Within r²SCAN, chalcopyrite-type CuPN$_2$ is found to have an E$_{form}$ of -0.27 eV atom⁻¹. Within r2SCAN+rVV10, an orthorhombic CuSbSe(100) slab (Pmn2$_1$, #31) is found to have a γ$_{surf}$ of 0.56 J/m2. Ti3InO (Pm-3m) was studied in r²SCAN, where its average volume per atom equals 14.8 Å^3/atom. rock-salt CaO (Fm-3m) was studied in the RPA on formation and cohesion (on r2SCAN's orbitals), where its RPA cohesive energy equals 5.24 eV atom⁻¹ and its RPA-calculated E$_{form}$ equals -3.24 eV atom⁻¹. When it is measured, the cohesive energy is 1062.5 kJ/mol (298 K, enthalpy of atomisation at 298.15 K) and the formation enthalpy is -635 kJ/mol (298 K, Kubaschewski thermochemical tables). Within r2SCAN+rVV10, cubic In$_4$Bi$_3$P (P$\bar{4}$3m, #215) is found to have an average volume per atom of 34.3 Å^3/atom. Within r2SCAN+DMFT at 600 K with a fixed double counting, paramagnetic, LaFe9Si4 (I4/mcm) is found to have a paramagnetic DMFT band gap of 0.0 eV, a largest DMFT instantaneous on-site magnetic moment (z component) of 2.01 Bohr magnetons and a largest long-lived local moment of the paramagnet along a single axis from dynamical mean-field theory of 1.00 Bohr magnetons. Within HSE, orthorhombic HfV$_3$O$_9$ (Ama2, #40) is found to have a computed band gap E$_g$ of 2.38 eV. Within r²SCAN, D019 WCo$_3$ is found to have an E$_{form}$ of 0.09 eV atom⁻¹. Within r²SCAN, an orthorhombic Pr$_3$Rh$_2$Sn$_2$(111) slab (Pbcm, #57) is found to have an E$_{vac}$ − E$_F$ of 2.90 eV. rhombohedral Sc$_4$AsS$_3$ (R$\bar{3}$m, #166) was studied in r²SCAN, where its average volume per atom equals 18.4 Å^3/atom. chalcopyrite zinc germanium diphosphide (I$\bar{4}$2d, #122) was studied in r²SCAN, where its ε$_∞$ (r2SCAN) equals 10.55. Experiment gives ZnGeP2 (I-42d) an electronic permittivity of 10.07 (chalcopyrite). The (111) surface of Hf2Ni3Al5 (Cmc21) (no spin) was studied in r²SCAN, where its γ$_{surf}$ equals 2.10 J/m2. K2WCl6 (I4/mmm) was studied in r²SCAN, where its maximum atomic magnetic moment μ$_{max}$ equals 1.17 Bohr magnetons and its μ$_{0M}$ equals 0.00 T. Within r²SCAN, an orthorhombic Bi$_6$Cr$_2$O$_{15}$(010) slab (Ccc2, #37) (no spin) is found to have a γ$_{surf}$ of 0.39 J/m2. The (010) surface of CaGa (Cmcm) was studied in r²SCAN, where its E$_{vac}$ − E$_F$ equals 2.72 eV. tetragonal Li$_2$MgSnSe$_4$ (I$\bar{4}$, #82) was studied in r²SCAN, where its E$_{form}$ equals -1.10 eV atom⁻¹.